Calculated properties

At the DFT (r2SCAN) level, TiGaGe in Cmcm, orthorhombic shows a bulk modulus of 116 GPa.
According to DFT (r2SCAN), MoPt₅ in Cmmm, orthorhombic has a bulk modulus of 271 GPa.
At the DFT (r2SCAN) level, TaBe in Cmcm shows a bulk modulus of 194 GPa.
According to DFT (r2SCAN), Ti3Nb3Sn2 in R32 has a bulk modulus of 143 GPa.
At the DFT (r2SCAN) level, Hf2N2S in Immm shows a bulk modulus of 144 GPa.
According to DFT (r2SCAN), ordered Mg₂In₂.₅Ga₀.₅ in P1̄, triclinic has a bulk modulus of 48 GPa.
At the r²SCAN+U level, TlV₄O₁₀ in C2/m, monoclinic shows a bulk modulus of 65 GPa.
According to DFT (r2SCAN), GaTiTaO6 in P42nm has a bulk modulus of 236 GPa.
At the r²SCAN+rVV10 level, Ho₅NiBi₂ in Pnma, orthorhombic shows a bulk modulus of 65 GPa.
According to DFT (r2SCAN), V₆FeNi in Pm3̄, cubic has a bulk modulus of 199 GPa.
At the r²SCAN+rVV10 level, TaVC in P3m1, trigonal shows a bulk modulus of 255 GPa.
At the r²SCAN+rVV10 level, Sr2Pd6Sn in C2/m shows a bulk modulus of 102 GPa.
According to DFT (r2SCAN), PdSc₁₆W₁₅N₄₈ in P1, triclinic has a bulk modulus of 189 GPa.
At the DFT (r2SCAN) level, ThCoGe in Pnma, orthorhombic shows a bulk modulus of 96 GPa.
At the DFT (r2SCAN) level, Cu₄TiS₄ in I4̄2m, tetragonal shows a bulk modulus of 84 GPa.
At the r²SCAN+rVV10 level, BaAg₆Sn₂ in P4/mmm, tetragonal shows a bulk modulus of 70 GPa.
According to r²SCAN+rVV10, CuRhSnS4 in Imma has a bulk modulus of 101 GPa.
At the DFT (r2SCAN) level, ZrNiAl in P6̄2m, hexagonal shows a bulk modulus of 148 GPa.
According to r²SCAN+rVV10, Ca4NiGa3 in Pmm2 has a bulk modulus of 41 GPa.
At the DFT (r2SCAN) level, Ti2GeO6 in P-31m shows a bulk modulus of 248 GPa.
According to r²SCAN+rVV10, SrZr4Se8 in R-3m has a bulk modulus of 39 GPa.
According to DFT (r2SCAN), half-Heusler ScPtSb in F-43m has a bulk modulus of 124 GPa.
At the DFT (r2SCAN) level, Bi₂Ga₄O₉ in P2₁2₁2, orthorhombic shows a bulk modulus of 102 GPa. In experiments on Bi2Ga4O9 (Pbam), the bulk modulus is 102 GPa (synchrotron powder XRD in diamond anvil cell).
According to r²SCAN+rVV10, Tl2CO3 in C2/m has a bulk modulus of 25 GPa.